Calculated properties

[LDA] monoclinic Ag1 F3 Li1 N3 Nb2 (C2) (remark: doubtful): hole effective mass (harmonic mean over directions) = 0.649 mₑ
[PBEsol] rock-salt GeC (Fm-3m), (001) surface, 10.8 Å film: surface energy σ = 0.87 J m⁻²
[PBE] SiO2, (001) film, about 9 Å thick: E_vac − E_VBM = 8.15 eV
[PBE] rutile CrO2 (P4_2/mnm), (001) face, 4.4 Å thin film: mean nearest-neighbour distance = 1.693 Å, extent of the slab's atomic coordinates along the surface normal = 3.708 Å, separation of the closest pair of atoms = 1.638 Å
[PBEsol] tetragonal Sr2TiRuO6 (strontium titanium ruthenium oxide) (I4/m), fluorine dopant on an oxygen site (F_O) (6-fold site), x_F = 8.33%: length of lattice vector a = 5.507 Å, lattice constant c = 7.902 Å, avg. dopant–NN distance (2 neighbors) = 2.084 Å, relative change in volume per atom = 1.151 %
[LDA] trigonal Mg3 S2 Se1 (P-3m1), phosphorus dopant on a selenium site (P_Se), on 1 of 4 sublattice sites: length of lattice vector a = 3.659 Å, lattice constant c = 9.147 Å, avg. dopant–NN distance (6 neighbors) = 2.624 Å, relative change in volume per atom = -0.712 %
[r2SCAN] TiAg (P4/nmm), (110) surface, 4.0 Å film (remark: doubtful: it includes the strain energy of another functional's geometry): surface energy σ = 1.69 J m⁻²
[PET-OMat-S (machine-learned potential)] orthorhombic TiAlAs (titanium aluminum arsenide) (Fdd2), (010) face, 4.4 Å thin film: surface energy σ = 1.26 J m⁻²
[PBEsol] trigonal TaNbN (tantalum niobium nitride) (P3m1), (11-20) face, 6.2 Å thin film: work function = 3.69 eV
[PBEsol] hexagonal ordered Ta0.5Nb0.5N (P-6m2): K_0 = 354 GPa
[PBE] monoclinic ordered Sn0.25Ge0.5Si0.25O2 (C2), gallium dopant on a germanium site (Ga_Ge), on 1 of 4 sublattice sites: net spin magnetization integrated over the cell = 1 μB, largest on-site spin moment = 0.455 μB
[LDA] orthorhombic MgGeN2, (010) face, 13.3 Å thin film: E_vac − E_VBM = 5.79 eV
[rev-vdW-DF2] orthorhombic Nb-W-Mo compound NbW2Mo (Imm2), (010) face, 9.1 Å thin film (remark: doubtful: it includes the strain energy of another functional's geometry): surface energy σ = 3.18 J m⁻²
[MS2] Sb2SSeTe, neutral Te vacancy (6-fold site) in a sheet, 20-atom cell (remark: doubtful): E_vac − E_VBM = 5.11 eV
[PBE+D3(BJ)] BiSbS3 (C2/m), sheet, 1 layer: electron affinity (EA) = 5.18 eV
[PBE] rhombohedral ordered CdS0.6Se0.2Te0.2 (R3m), (11-20) face, 4.2 Å thin film: electron affinity (EA) = 3.29 eV
[PBE+D3(BJ)] ScAgBr4 (P2/m), sheet, 1 layer: mean nearest-neighbour distance = 2.680 Å, thickness between the outermost atoms = 3.207 Å, length of lattice vector a = 3.897 Å, b-axis lattice constant = 7.055 Å
[MACE-MPA-0 (machine-learned potential)] trigonal Ir-Co compound IrCo2 (P-3m1), neutral hydrogen interstitial defect (H_i), Ir-rich limit, 27-atom supercell (remark: not the ground state): formation enthalpy = -0.17 eV
[PBEsol] MgW (Cmmm), Ag substituting for Mg, under -1% of biaxial strain in the (010) plane, 1 in 18: substitution energy = -0.06 eV
[RPBE] tetragonal ordered Hf0.5Ti0.5CuGe (I4mm), (100) face, 3.7 Å thin film: work function = 3.95 eV
[PBE] Mg3Zn2O5 (C2/m): E_f = -2.16 eV atom⁻¹
[PW91] orthorhombic Li-Pb compound Li7Pb2 (Cmmm), cadmium dopant on a lead site (Cd_Pb) (next to 13 Li and 1 Pb), on 1 of 8 sublattice sites: electronic density of states near the Fermi level (within about 0.4 eV) = 0.224 states/eV per atom
[MACE-MPA-0 (machine-learned potential)] chalcopyrite ZnGeAs2: V/N = 23.5 Å^3/atom [observed: volume 22.40 Å³/atom (diffraction)]
[PBE] Zr2Zn, (100) film, about 8 Å thick, with Au for the outermost Zn: electronic density of states near the Fermi level (within about 0.2 eV) = 1.176 states/eV per atom